DFT results

Q: What does HSE06 give for TiGeO<sub>4</sub> (space group I-4, no. 82)?
A: The calculated E<sub>gap</sub> is 6.18 eV.

Task: estimate the PBEsol result for RaBi<sub>2</sub>O<sub>6</sub> (radium bismuth oxide) (space group P-31m, no. 162).
Answer: second-order elastic constant C<sub>33</sub> 80.03 GPa, second-order elastic constant C<sub>44</sub> 28.71 GPa, isotropic Poisson ratio (VRH) 0.322, polycrystalline longitudinal sound velocity 3.847 km/s, aggregate shear-wave velocity V<sub>S</sub> 1.972 km/s and θ<sub>D</sub> from the mean sound velocity 250.9 K

Q: What does mTASK give for BaTiO<sub>3</sub> (barium titanium oxide) (space group Amm2, no. 38) (remark: doubtful)?
A: The orientationally averaged effective hole mass (harmonic average) is 1.444 mₑ.

Task: estimate the mTASK result for C<sub>10</sub>H<sub>10</sub>FeN<sub>4</sub>O<sub>10</sub> (space group P-1, no. 2).
Answer: maximum atom-resolved spin moment 3.790 μ_B

Task: estimate the r²SCAN result for Ti2BAs (space group Cmcm) (on the lattice of Zr2BAs).
Answer: average nearest-neighbor distance 2.401 Å and mean first-shell distance ⟨R⟩ for the Ti site 2.630 Å

Task: estimate the PBEsol result for the Au-Ga compound Au<sub>2</sub>Ga (space group Fm-3m, no. 225).
Answer: compression modulus 121 GPa

Task: estimate the rev-vdW-DF2 result for InNbS3 (space group P21/m) (+0.5% biaxial strain in the (100) plane).
Answer: mean density of states in a window of roughly ±0.2 eV centred on E<sub>F</sub> 0.204 states/eV per atom, E<sub>strained</sub> − E<sub>unstrained</sub> 0.283 meV per atom and half-trace of the in-plane stress tensor (compression negative) 0.581 GPa

Task: estimate the r²SCAN result for the Cu-Ni-Al compound Cu<sub>2</sub>NiAl<sub>3</sub> (space group P4/mmm, no. 123).
Answer: calculated E<sub>gap</sub> 0.00 eV

Task: estimate the rVV10 result for InTe<sub>2</sub> (indium telluride) (space group Pa-3, no. 205).
Answer: mean density of states in a window of roughly ±0.4 eV centred on E<sub>F</sub> 0.501 states/eV per atom and energy per atom referenced to the Cmcm structure 56.66 meV per atom

Q: What does PBEsol give for Cr3Pb3STe5 (space group Cm)?
A: The volume is 26.2 Å³ per atom.

Q: What does PET-MAD-S 1.6 (machine-learned potential) give for the Mo-W-Pt compound MoWPt<sub>4</sub> (space group C2/m, no. 12) (remark: without LO-TO splitting)?
A: The highest Γ-point phonon frequency is 203 1/cm.

Q: What does r²SCAN give for the Ni-Ag compound NiAg<sub>2</sub> (space group C2/m, no. 12) (at 16 GPa)?
A: The magnetization M is 0.12 μB/atom.

Q: What does PBEsol give for Ti<sub>2</sub>Zr<sub>2</sub>CaSr<sub>2</sub>BaO<sub>12</sub> (space group R3m, no. 160)?
A: The orientationally averaged effective hole mass (harmonic average) is 1.349 mₑ.

Task: estimate the PBEsol result for the Mn-Pt-Ni compound Mn<sub>2</sub>PtNi<sub>6</sub> (space group C2/m, no. 12).
Answer: mean density of states in a window of roughly ±0.2 eV centred on E<sub>F</sub> 1.445 states/eV per atom, spin polarization around the Fermi energy -11.02 % and maximum atom-resolved spin moment 3.080 μ_B

Q: What does HSE06 give for BaPb5 (space group P6/mmm) (on the lattice of BaSn5) (remark: doubtful)?
A: The mean density of states in a window of roughly ±0.2 eV centred on E<sub>F</sub> is 0.367 states/eV per atom.

Q: What does MACE-MPA-0 (machine-learned potential) give for the Ni-Pt compound Ni<sub>7</sub>Pt<sub>2</sub> (space group P-62m, no. 189) (remark: without LO-TO splitting)?
A: The highest Γ-point phonon frequency is 271 1/cm.

Task: estimate the PET-OMAD-S (machine-learned potential) result for Mg<sub>2</sub>PN<sub>3</sub> (space group Cmc2<sub>1</sub>, no. 36) (+1.2% uniaxial strain along [010]).
Answer: volume 10.9 Å³ per atom
When unstrained Mg2PN3 (Cmc21) is measured, the volume is 10.87 Å³/atom (diffraction).

Task: estimate the MEAM (force field) result for Pd2Cu13 (space group P-1).
Answer: volume 11.9 Å³ per atom

Q: What does MACE-MPA-0 (machine-learned potential) give for Ag<sub>2</sub>SrGeS<sub>2</sub>Se<sub>2</sub> (space group P1, no. 1) (-2% biaxial strain in the (010) plane)?
A: The volume is 24.2 Å³ per atom.

Q: What does PBEsol give for Zr2PtNi3Si4 (space group P-4m2)?
A: The mean density of states in a window of roughly ±0.2 eV centred on E<sub>F</sub> is 0.476 states/eV per atom, the Hill shear modulus is 74.93 GPa, the VRH Young's modulus is 198.9 GPa, the second-order elastic constant C<sub>11</sub> is 281.2 GPa, the second-order elastic constant C<sub>12</sub> is 117.0 GPa and the second-order elastic constant C<sub>13</sub> is 164.3 GPa.

Q: What does PBEsol give for W3Sn (space group Pm-3n)?
A: The mean density of states in a window of roughly ±0.2 eV centred on E<sub>F</sub> is 0.489 states/eV per atom, the Hill shear modulus is 117.0 GPa, the VRH Young's modulus is 305.8 GPa, the second-order elastic constant C<sub>11</sub> is 488.7 GPa, the second-order elastic constant C<sub>12</sub> is 150.3 GPa and the second-order elastic constant C<sub>44</sub> is 91.12 GPa.

Q: What does PBEsol give for the Fe-Co-Sn compound FeCo<sub>2</sub>Sn (space group P4/mmm, no. 123) (+1.6% biaxial strain in the (001) plane)?
A: The strain component in the direction normal to (001) is -2.206 %.

Q: What does HISS+SOC give for Zr<sub>3</sub>Ti<sub>3</sub>Sn<sub>2</sub>Si (zirconium titanium tin silicide) (space group P-62m, no. 189)?
A: The calculated E<sub>gap</sub> is 0.00 eV.

Q: What does HSE06 give for Sc<sub>3</sub>AlN<sub>4</sub> (scandium aluminum nitride) (space group P2/m, no. 10)?
A: The calculated E<sub>gap</sub> is 1.28 eV.

Task: estimate the r²SCAN result for a sheet of CdBr2 (on the lattice of CdCl2).
Answer: average nearest-neighbor distance 2.768 Å, thickness between the outermost atoms 3.287 Å and average nearest-neighbor distance at the 3-coordinate Br site 2.768 Å

Q: What does PET-OMAD-S (machine-learned potential) give for Y<sub>4</sub>PAsSb<sub>2</sub> (space group P2/m, no. 10)?
A: The compression modulus is 73 GPa.

Q: What does HSEsol give for Bi<sub>2</sub>Se<sub>2</sub>Te (space group I4/mmm, no. 139)?
A: The calculated E<sub>gap</sub> is 0.00 eV.
Experimentally, Bi2Se2Te (alloy, R-3m) has a band gap of 0.25 eV (ARPES at 10-80 K).

Task: estimate the r²SCAN result for the W-Ru-Al compound W<sub>2</sub>Ru<sub>5</sub>Al (space group Amm2, no. 38).
Answer: ρ 13.22 g/cm3, average nearest-neighbor distance 2.644 Å, a-axis lattice constant 4.384 Å, length of lattice vector b 5.583 Å, c-axis lattice parameter 9.235 Å and average nearest-neighbor distance at the 12-coordinate Al site 2.713 Å

Q: What does SevenNet-l3i5 (machine-learned potential) give for Ba7Al3O2 (space group Cmmm)?
A: The lowest optical-branch frequency at the BZ center (negative for an imaginary mode) is 23.34 1/cm.

Task: estimate the HSE06 result for ZnAs2 (space group Pa-3) (remark: doubtful: it includes the strain energy of another functional's geometry).
Answer: energy per atom referenced to the P-3m1 structure 35.28 meV per atom

Task: estimate the HSE12 result for Zn<sub>5</sub>Hg<sub>3</sub>S<sub>5</sub>Se<sub>3</sub> (space group P3m1, no. 156) (+1% biaxial strain in the (0001) plane).
Answer: calculated minimum vertical band gap 1.070 eV

Q: What does PBEsol give for YLu<sub>3</sub>Cu<sub>4</sub>C<sub>4</sub> (yttrium lutetium copper carbide) (space group Cmmm, no. 65)?
A: The aggregate shear-wave velocity V<sub>S</sub> is 2.626 km/s and the θ<sub>D</sub> from the mean sound velocity is 356.8 K.